DFT results

Calculations on W [Im-3m] with GGA-PBEsol yield an incompressibility of 324 GPa. Measurements on it find a bulk modulus of 310 GPa (bcc, 298 K). With GGA-PBE, we obtain for CsCl-type AgLi an incompressibility of 42 GPa. Calculations on rocksalt silicon carbide with DFT-LDA yield an incompressibility of 271 GPa. Experimentally, SiC (phase not stated) has a bulk modulus of 234 GPa. With GGA-PBE, we obtain for L12 Pd3Fe [Pm-3m] an incompressibility of 170 GPa. Measurements on it find a bulk modulus of 183 GPa (atomically ordered cubic (Cu3Au type), high-pressure powder neutron diffraction). With GFN1-xTB (tight binding), we obtain for 3R-tungsten diselenide (remark: doubtful: it relaxed to a cell whose proportions differ from the given one's by over 8%) an incompressibility of 54 GPa. Experimentally, WSe2 (P63/mmc) has a bulk modulus of 72 GPa. With PET-OMat-S (machine-learned potential), we obtain for CdMnO2 [P3m1] an incompressibility of 98 GPa. With PET-OMAD-S (machine-learned potential), we obtain for tetragonal tantalum arsenide [I41md] an incompressibility of 179 GPa. Calculations on SnAs2S4 [Pnma] with PET-MAD-S 1.6 (machine-learned potential) yield an incompressibility of 16 GPa. With DFT-LDA, we obtain for Co [Fm-3m] an incompressibility of 270 GPa. Experimentally, it has a bulk modulus of 187 GPa (fcc). With r2SCAN meta-GGA, we obtain for trigonal CdZnSSe [P3m1] an incompressibility of 63 GPa. With MACE-MPA-0 (machine-learned potential), we obtain for cubic WNiAl2 intermetallic [Fm-3m] an incompressibility of 185 GPa. With MACE-MPA-0 (machine-learned potential), we obtain for rhombohedral platinum cobalt silicide PtCoSi4 [R-3m] an incompressibility of 164 GPa. With rigid-ion Morse (force field), we obtain for orthorhombic Li8TiGeO8 [Amm2] an incompressibility of 107 GPa. Calculations on tetragonal Fe2PtNi intermetallic [I4/mmm] with EAM (force field) yield an incompressibility of 173 GPa. With PET-MAD-S 1.6 (machine-learned potential), we obtain for Ba2CaWSe6 [I4/m] an incompressibility of 51 GPa. With GFN1-xTB (tight binding), we obtain for monoclinic NiCu7 intermetallic [C2/m] an incompressibility of 74 GPa.